Computed values

Compound  Space group  System  Theory  Remark  Result  observed
hexagonal Mo₂Se₂Te₄W  P-6m2, hexagonal  (0001) plane strained biaxially by -1.5%  DD-PBE0  -  computed VBM–CBM gap 0.98 eV  -
rhombohedral C₄Cd₃N₈Zn  R-3m, rhombohedral  -  AM05  doubtful: it includes the strain energy of another functional's geometry  ΔE_mix vs. R-3m CdCN₂ and R-3m ZnCN₂ 12.75 meV per atom  -
tetragonal NNbTa  P4/nmm, tetragonal  -  r2SCAN meta-GGA  -  cell volume per atom 13.1 A^3/atom  -
rhombohedral MoO₆TiV₂  R3, rhombohedral  (11-20) plane strained biaxially by +2.4%  HSE06 hybrid DFT  doubtful  maximum local spin moment 2.256 Bohr magnetons  -
tetragonal GaPt₈  I4/mmm, tetragonal  -  PET-OMat-S (machine-learned potential)  -  C44 67.87 GPa; Hill-averaged Poisson ratio 0.407; speed of sound (longitudinal, polycrystalline) 3.854 km/s; shear sound speed (polycrystalline) 1.527 km/s; Debye temperature (elastic) 206.8 K  -
orthorhombic CoCu₅  Cmmm, orthorhombic  same cell size and shape as PdCu₅  DFT (PBEsol)  -  computed VBM–CBM gap 0.00 eV  -
tetragonal MgSb₂  I4₁22, tetragonal  -  r2SCAN meta-GGA  -  cell volume per atom 31.3 A^3/atom  -
antiperovskite BiMg₃N  -  under 15 GPa pressure  DFT-LDA  -  cell volume per atom 14.6 A^3/atom  -
trigonal BaNa₂O₂  P-3m1, trigonal  -  BEEF-vdW  -  formation energy per atom -1.85 eV/atom  -
orthorhombic AuHfPd₂  Fmmm, orthorhombic  -  r2SCAN+SOC  -  density of states within about 0.4 eV of the Fermi energy 0.289 states/eV per atom  -
rhombohedral ordered AlP₀.₅As₀.₅  R3m, rhombohedral  -  TASK  -  direction-averaged hole mass m_h (harmonic mean) 0.333 m₀  -
monoclinic ordered InP₀.₄As₀.₆  Cm, monoclinic  -  DFT-LDA  -  computed VBM–CBM gap 0.00 eV  InP0.4As0.6 (alloy, F-43m): band gap = 0.79 eV (film, 77 K, photoluminescence)